Simulation summary

When bulk SiO2 (P42/mnm) is measured, the optical gap is 8.75 eV (single crystal, 290 K, optical absorption threshold).
Task: estimate the DFT (PBE) result for beta-cristobalite SiO$_2$(110) [I$\bar{4}$2d] (7.1 Å film).
Answer: theoretical lowest direct band-gap energy E$_{dir}$ 4.106 eV

Q: What does DFT (PBEsol) give for O-site N (N$_\text{O}$) (next to 1 Ge, 1 Si and 1 Ti) in SnGeTiSiO$_8$ [Imm2] (1 in 24)?
A: The net magnetic moment of the simulation cell (spin only) is 1 μ_B and the maximum site-projected spin moment is 0.585 μ_B.

Q: What does MACE-MPA-0 (machine-learned potential) give for Zn-site In (In$_\text{Zn}$) in Zn$_2$GaAl$_3$O$_8$ [R$\bar{3}$m] (1 in 4)?
A: The substitution energy E$_{sub}$ is 1.2 eV.

Task: estimate the MACE-MPA-0 (machine-learned potential) result for BaSrCuO$_3$ [C2/m].
Answer: E$_{form}$ -2.1 eV/atom

Task: estimate the DFT (r2SCAN) result for Mo-site W (W$_\text{Mo}$) in MoReS$_2$Te$_2$ [Imm2] (1 in 4).
Answer: substitution energy E$_{sub}$ 0.5 eV

In the lab, bulk NaInS2 (R-3m) shows a band gap of 2.3 eV.
Task: estimate the HSE06@PBE result for the (11-20) surface of NaInS2 [R-3m] (7.6 Å film).
Answer: theoretical band-gap energy 3.3 eV

Q: What does DFT (PBEsol) give for In$_2$AlGaSb$_4$ [I$\bar{4}$2m]?
A: The bulk elastic modulus is 46 GPa.

Task: estimate the DFT (PBEsol) result for GeSe2 [Fdd2].
Answer: unit-cell edge length a 12.41 angstrom, lattice constant b 23.57 angstrom and c-axis length 7.098 angstrom

Task: estimate the optB88-vdW result for Sb substituting for Si (site 1 of 5) in SnSi5C6 [Cm] (1 in 10).
Answer: theoretical max. energy gap near E$_F$ 1.099 eV and theoretical E$_{LUMO}$ − E$_{HOMO}$ 0.000 eV

Q: What does DFT (PBE) give for the (100) surface of HfTiO4 [P-421m] (7.0 Å film)?
A: The electron affinity is 5.0 eV.

Task: estimate the DFT (PBE) result for VNbO$_4$ [I4$_1$md].
Answer: net magnetization 0.3 μ_B/atom

Q: What does DFT (PBE) give for Pd substituting for Pt in LiMg2Pt [R-3m] (under +2% of biaxial strain in the (111) plane, 12.5% Pd)?
A: The unit-cell edge length a is 4.633 angstrom, the c-axis length is 11.04 angstrom, the average distance from the dopant site to its 8 nearest neighbors is 2.836 angstrom and the lattice volume change on a per-atom basis is 0.042 %.

Task: estimate the r2SCAN+D3(BJ) result for Hf$_2$SSe$_2$Te [Pm].
Answer: average volume per atom 26 Å³ per atom

Q: What does rev-vdW-DF2 give for HfSTe [P21/m]?
A: The theoretical band-gap energy is 0.0 eV.

Task: estimate the r2SCAN+D3(BJ)-ATM result for Mg$_2$SnZn$_3$S$_3$Se$_3$(10$\bar{1}$0) [P31m] (18.1 Å film).
Answer: VBM depth below vacuum 5.0 eV

Q: What does DFT (PBEsol) give for the (110) surface of L10 NiFe [P4/mmm] (3.5 Å film)?
A: The density of states within about 0.2 eV of the Fermi energy is 1.031 states/eV per atom, the spin polarization near the Fermi level is -63.38 % and the maximum site-projected spin moment is 2.859 μ_B.

Task: estimate the PET-OMat-S (machine-learned potential) result for a neutral Sb-site vacancy (V$_\text{Sb}$) (site 4 of 4) in InGa$_5$As$_2$Sb$_4$ [P3m1] (36-atom cell, from the pure elements).
Answer: formation enthalpy 2.5 eV

Task: estimate the DFT (r2SCAN) result for HfNI [R-3m].
Answer: m$_e$* 0.94 m₀

Q: What does PET-OMAD-S (machine-learned potential) give for β-Sn$_3$N$_4$(0001) (8.7 Å film)?
A: The E$_{surf}$ is 1.7 J m⁻².

Q: What does DFT (PBEsol) give for Ba$_2$LaNbO$_6$(010) [C2/m] (6.1 Å film)?
A: The electron affinity is 1.6 eV.

Task: estimate the r2SCAN+rVV10 result for a neutral W-site vacancy (V$_\text{W}$) (site 4 of 4) in ordered WS$_{1.75}$Se$_{0.25}$ [P3m1] (48-atom cell) (remark: doubtful: the moment doesn't fit the electron count, so bands are partly filled on this k-mesh).
Answer: net magnetic moment of the simulation cell (spin only) 0.536 μ_B and maximum site-projected spin moment 0.097 μ_B

Q: What does DFT (PBEsol) give for Si-site As (As$_\text{Si}$) in α-Pt$_2$Si (1 in 8)?
A: The substitution energy E$_{sub}$ is 2.0 eV.

Q: What does PET-OMat-S+D3(BJ) (machine-learned potential) give for N-site S (S$_\text{N}$) (site 4 of 4) in In$_3$Al$_2$GaN$_6$ [Cm] (1 in 24)?
A: The substitution energy E$_{sub}$ is 0.8 eV.

Task: estimate the DFT (PBE) result for B-site Be (Be$_\text{B}$) in CuBS$_2$ [I$\bar{4}$2d] (1 in 8) (remark: doubtful: it includes the strain energy of another functional's geometry).
Answer: substitution energy E$_{sub}$ -1.1 eV

In experiments on the (110) surface of InP (F-43m), the ionisation energy is 5.85 eV ((110) face, photoemission).
Q: What does HSE06@PBE give for InP(110) (6.2 Å film)?
A: The VBM depth below vacuum is 5.6 eV.

Q: What does DFT (PBEsol) give for defect stannite ZnGa$_2$S$_4$(101) (18.6 Å film)?
A: The mean nearest-neighbour distance is 2.258 angstrom, the geometric slab thickness excluding atomic radii is 17.70 angstrom and the shortest interatomic contact is 2.144 angstrom.

Q: What does r2SCAN+rVV10 give for Mg$_3$Au(0001) [P6$_3$/mmc] (17.0 Å film) (remark: doubtful: it includes the strain energy of another functional's geometry)?
A: The E$_{surf}$ is 1.1 J m⁻².

Q: What does DFT (PBEsol) give for a two-dimensional crystal of GeBi$_2$Te$_4$ (under +1% of biaxial strain in its plane)?
A: The theoretical max. energy gap near E$_F$ is 0.840 eV and the theoretical E$_{LUMO}$ − E$_{HOMO}$ is 0.840 eV.

Task: estimate the DFT (PBE) result for SiGe2N4 [Imma].
Answer: mixing energy relative to Si$_3$N$_4$ and Ge$_3$N$_4$ in the Fd$\bar{3}$m structure -5.269 meV/atom

Task: estimate the DFT (LDA) result for a neutral Cd vacancy in CdZnSeTe [P3m1] (36-atom cell, from the pure elements) (remark: doubtful: it includes the strain energy of another functional's geometry).
Answer: formation enthalpy 2.7 eV

Task: estimate the DFT (PBEsol) result for Fe$_2$CoMn(110) [P4/mmm] (5.9 Å film).
Answer: density of states within about 0.2 eV of the Fermi energy 1.241 states/eV per atom, spin polarization near the Fermi level 8.10 % and maximum site-projected spin moment 2.922 μ_B

Q: What does PET-OMat-S (machine-learned potential) give for TiGaSb(100) [Fdd2] (6.6 Å film)?
A: The E$_{surf}$ is 1.1 J m⁻².